Simulation summary

hexagonal lanthanum tantalum antimonide La₃TaSb₅ (space group P6₃/mcm, no. 193); r2SCAN+rVV10; calculated band gap 0.00 eV
tetragonal sodium niobium sulfide Na₃NbS₄ (space group I4̄2m, no. 121); r2SCAN with independent particles and HSE06's gap; electronic permittivity by independent particles 4.06; Abbe number 10.7; spread of the onset of absorption between polarisations 0.02 eV; limiting solar efficiency of a film 500 nm thick 0.7 %; absorption coefficient at 589 nm 0.00 per μm
AgGaTe2 (space group P-4m2); HSE06; formation energy -0.37 eV per atom; vs observed: AgGaTe2 (I-42d): formation enthalpy = -119.6 kJ/mol (298 K, EMF)
tetragonal copper gold vanadium selenide Cu₂AuVSe₄ (space group P4̄2m, no. 111); r2SCAN; density 6.13 g/cm³; energy above competing phases 32 meV/atom; cohesive energy 3.73 eV/atom
tetragonal zircon BiVO4 (space group I41/amd); HSE06 with spin-orbit coupling; band gap with spin-orbit coupling in HSE06 3.47 eV; spin splitting at the valence edge in HSE06 0.000 meV; Rashba coefficient of the valence edge in HSE06 0.00 eV Å; spin splitting at the conduction edge in HSE06 0.000 meV; Rashba coefficient of the conduction edge in HSE06 0.00 eV Å; valley splitting of the valence edge in HSE06 0.000 meV
rhombohedral aluminum chromium oxide AlCrO₃ (space group R3̄, no. 148); r2SCAN+rVV10; calculated band gap 3.35 eV
monoclinic Rb₂Ge₂O₅ (space group Cc, no. 9); r2SCAN+rVV10; magnetic moment 0.00 μB per atom
cubic intermetallic Th₄Os₃ (space group I4̄3d, no. 220); r2SCAN; calculated band gap 0.00 eV
orthorhombic LuCo₂SiC (space group Cmcm, no. 63); r2SCAN+rVV10; volume 12.3 Å³ per atom
orthorhombic scandium iridium germanide ScIrGe (space group Ima2, no. 46); r2SCAN; spin polarisation of the current, negative for the minority spin 0.0 %; lowest plasma frequency of any direction 1.08 eV; highest plasma frequency of any direction 5.00 eV; resistivity times mean free path 23.1 10⁻¹⁶ Ω m²; resistivity times mean free path, along the best axis 9.4 10⁻¹⁶ Ω m²; resistivity times mean free path, along the worst axis 133.6 10⁻¹⁶ Ω m²
MgCdSn2P4 (space group I-4); r2SCAN; time between a hot electron's emissions of polar phonons 58.7 fs; cooling rate of a hot electron by polar phonons 0.577 eV/ps; mass of a hot electron 0.154 mₑ; time between a hot hole's emissions of polar phonons 28.4 fs; cooling rate of a hot hole by polar phonons 1.191 eV/ps; mass of a hot hole 0.740 mₑ
rhombohedral cesium palladium mercury sulfide CsPd₃HgS₂ (space group R3̄m, no. 166); PBEsol; phonon-limited resistivity at 300 K along the best direction 6.21 μΩ cm; ratio of the highest to the lowest resistivity by direction 444.16
tetragonal potassium palladium hydride K₂PdH₄ (space group I4/mmm, no. 139); r2SCAN+rVV10; density 2.49 g/cm³; energy above competing phases -27 meV/atom; cohesive energy 2.58 eV/atom
rhombohedral In(H₂PO₂)₃ (space group R3̄, no. 148); r2SCAN; highest vibration at Γ, without the longitudinal shift 2504 cm⁻¹; strongest Raman line between 700 and 1400 cm⁻¹ 1077 cm⁻¹; scattering efficiency of the strongest Raman line between 700 and 1400 cm⁻¹ 61.0 10⁻⁹ per cm and steradian; scattering efficiency of all the Raman lines between 700 and 1400 cm⁻¹, longitudinal ones aside 167.7 10⁻⁹ per cm and steradian; share of the strongest Raman line between 700 and 1400 cm⁻¹ in the spectrum's area 9 %
tetragonal Na₂BaUOS₄ (space group P4/mmm, no. 123); HSE06; calculated band gap 1.14 eV
tetragonal intermetallic CrIr (space group P4/mmm, no. 123); r2SCAN; largest atomic moment 2.63 μB; magnetisation 0.00 T; size of the spin polarisation at Fermi level 0.0 %; lead of parallel spins over the best other order -234 meV per magnetic atom
LaBiNb2O8 (space group P2); r2SCAN; formation energy -2.85 eV per atom
tetragonal strontium fluoride iodide (space group P4/nmm, no. 129); r2SCAN; volume 27.7 Å³ per atom
cubic intermetallic ScMg₃Pt₄ (space group Im3̄m, no. 229); r2SCAN, from the optical spectrum; plasma energy of the free electrons 5.83 eV
rhombohedral calcium nickel boride Ca₃Ni₇B₂ (space group R3̄m, no. 166); r2SCAN; volume 13.2 Å³ per atom; vs observed: volume = 13.71 Å³/atom (diffraction)
zinc monoselenide; r2SCAN, averaged at 300 K; mean hole mass 0.65 mₑ; vs observed: hole mass = 0.6 m_e (density-of-states)
tetragonal Cd₂PI (space group P4̄2c, no. 112); DD-r2SCANH with spin-orbit coupling; excess of the least direct gap over the band gap by DD-r2SCANH 0.00 eV
rhombohedral gold scandium chloride Au₃ScCl₆ (space group R3̄, no. 148); HSE06, on the structure from r2SCAN+rVV10; electronic permittivity in HSE06 4.35
Mn3GeTe4 (space group R-3m); r2SCAN+rVV10; density-of-states mass of the electrons 2.65 mₑ; electron mass in the lightest direction 0.71 mₑ; electron mass in the heaviest direction 4.88 mₑ; electrons' distance to the next band at their edge 0.08 eV; density-of-states mass of the holes 1.14 mₑ; hole mass in the lightest direction 0.36 mₑ
hexagonal molybdenum sulfoselenide (space group P6̄m2, no. 187); HSE06+D3; calculated least direct gap 1.33 eV; density 5.89 g/cm³; energy above competing phases 59 meV/atom
monoclinic Ni₃Si₇P₁₀ (space group Cm, no. 8); PBEsol; mean linear thermal expansion at 300 K in the full quasi-harmonic approximation by PBEsol 3.6 10⁻⁶/K; share of the other modes' expansion at 300 K that stiffening modes cancel, by PBEsol 32 %
rhombohedral intermetallic Ra₄AuHg₂Tl (space group R3̄m, no. 166); linear response in PBEsol; electron-phonon coupling λ 0.51
orthorhombic Al₃SiCN₃ (space group Pmn2₁, no. 31); HSE06; calculated band gap 4.56 eV
monoclinic CrPTe₃ (space group C2/m, no. 12); r2SCAN+rVV10; largest atomic moment 3.10 μB; magnetisation 0.24 T; size of the spin polarisation at Fermi level 12 %; lead of parallel spins over the best other order 5.8 meV per magnetic atom
ZnGa2SiN4 (space group Pmn21); HSE06; calculated least direct gap 4.19 eV
Mn5(HPO4)2(PO4)2·4H2O (space group C2/c); derived from harmonic phonons (r2SCAN+U, with PBEsol+U's Born charges); harmonic heat capacity per volume at 298 K by r2SCAN+U 2.45 MJ/(m³·K)
orthorhombic strontium cadmium carbide SrCdC₄ (space group Fmmm, no. 69), wavelength: 450, thickness: 10; r2SCAN; yellowness b* 9; chroma C* 9; share of sunlight that a flat surface absorbs 45 %; transmittance of daylight through a film 10 nm thick 54 %; width of the hyperbolic range of photon energy 0.36 eV; contrast of the reflectance between polarisations at 450 nm 29 points